compound  symmetry  system  method  remark  result  experiment
CdSn$_2$O$_5$  Cmcm, no. 63  (001) plane strained biaxially by -4.5%, remaining dimensions unchanged  PBE  -  elastic strain energy 69.63 meV/atom; average in-plane normal stress (+ tensile, − compressive) -17.90 GPa  -
CrFePtPd  Pmm2, no. 25  shear strain of +2.25% between the [001] and [010] directions  r2SCAN  -  D(E) averaged from about 0.4 eV below to about 0.4 eV above E$_F$ 0.727 states/eV per atom; highest spin moment of any atom 3.211 μ_B  -
IrCuAl$_6$  P$\bar{6}$m2, no. 187  at 2.5 gigapascals  PBE  -  cell volume per atom 15.3 Å³ per atom  -
CrPAs  C2/m, no. 12  -  PBEsol  -  D(E) averaged from about 0.2 eV below to about 0.2 eV above E$_F$ 0.266 states/eV per atom  -
post-perovskite Ga$_2$O$_3$  -  -  PBE  -  ρ 6.443 g cm⁻³; average nearest-neighbor distance ⟨d$_{NN}$⟩ 1.971 Å; lattice constant a 2.815 Å; b-axis length 9.385 Å; cell parameter along the c axis 7.314 Å; closest interatomic contact involving gallium 1.956 Å  Ga2O3 (α, R-3c): density = 6.48 g/cm³ (293 K)
B$_2$NP  P$\bar{4}$m2, no. 115  -  PBE  -  frequency of the lowest Γ-point optical mode (negative values denote imaginary frequencies) 412.1 cm^-1  -
CsTlNb$_2$O$_7$  P4/mmm, no. 123  at 2 gigapascals  PBEsol  -  D(E) averaged from about 0.4 eV below to about 0.4 eV above E$_F$ 0.278 states/eV per atom  -
SnO  C2/m, no. 12  -  PBE  -  D(E) averaged from about 0.2 eV below to about 0.2 eV above E$_F$ 0.165 states/eV per atom  -
ordered TiGe$_{0.5}$Si$_{1.5}$  C222, no. 21  uniaxially strained by -0.75% along [001]  r2SCAN  doubtful: the average over energy may be far from the value at the Fermi level itself, and can even change the other way  D(E) averaged from about 0.4 eV below to about 0.4 eV above E$_F$ 0.327 states/eV per atom  -
Ti3Ru2Al3  Pmm2  -1.6% uniaxial strain along [100]  PBE  -  D(E) averaged from about 0.2 eV below to about 0.2 eV above E$_F$ 0.797 states/eV per atom; spin polarisation of the electronic states near the Fermi level -0.31 %; highest spin moment of any atom 0.116 μ_B; elastic strain energy 1.473 meV/atom; σ$_{uniaxial}$ (tensile > 0) -1.732 GPa  -
IrRhCo$_2$  Cm, no. 8  -  PET-OMat-S (machine-learned potential)  -  frequency of the lowest Γ-point optical mode (negative values denote imaginary frequencies) 113.0 cm^-1  -
TiPtTe$_4$  P2/m, no. 10  -  r2SCAN  doubtful: it includes the strain energy of another functional's geometry  E$_f$ -0.51 eV/atom  -
Gd3InO6  R-3  -  PBE+U  -  highest spin moment of any atom 6.840 μ_B  -
ScMnBC  P4mm, no. 99  -  PBEsol  -  theoretical E$_g$ 0.00 eV  -
Li$_2$VCrO$_4$  C2/m, no. 12  uniaxially strained by +3% along [001]  PBE  -  first-shell O bond distance (max.) 2.215 Å; average transverse strain -0.553 %  -
HfTi$_3$Si$_2$Ge$_2$  Pm, no. 6  uniaxially strained by -2.4% along [100]  PBE  -  cell volume per atom 16.0 Å³ per atom  -
CoFe  R$\bar{3}$m, no. 166  -  PBEsol  -  E$_f$ 0.08 eV/atom  -
TiTa$_3$Nb$_2$C$_3$  Cm, no. 8  -1% equibiaxial strain in (001)  r2SCAN  -  cell volume per atom 13.6 Å³ per atom  -
In5AlN3Sb3  Pm  on the lattice of Ga5AlN3Sb3  LDA  -  D(E) averaged from about 0.4 eV below to about 0.4 eV above E$_F$ 0.244 states/eV per atom  -
InGa$_2$Al$_2$N$_5$  R3m, no. 160  uniaxially strained by +3% along [1$\bar{1}$00]  PBEsol  -  average transverse strain -0.729 %  -
TiSiC$_2$  P3m1, no. 156  uniaxially strained by +1.5% along [1$\bar{1}$00]  r2SCAN  -  cell volume per atom 11.8 Å³ per atom  -
ordered Nb$_{0.75}$Ta$_{0.25}$O$_2$  C222, no. 21  +1% equibiaxial strain in (100)  r2SCAN  -  lattice constant a 5.651 Å; b-axis length 8.920 Å; cell parameter along the c axis 5.767 Å; ρ 6.714 g cm⁻³; average nearest-neighbor distance ⟨d$_{NN}$⟩ 1.989 Å; shortest Nb–X distance (X in the first shell) 1.952 Å  -
SiO2  P6222  -1% uniaxial strain along [11-20]  non-SCC DFTB (tight binding)  -  cell volume per atom 13.0 Å³ per atom  unstrained SiO2 (P6222): volume = 13.23 Å³/atom (diffraction)
PtSi  P6$_3$mc, no. 186  -  PW91  doubtful: it includes the strain energy of another functional's geometry  relative energy vs. the Pnma polymorph 268.0 meV/atom  -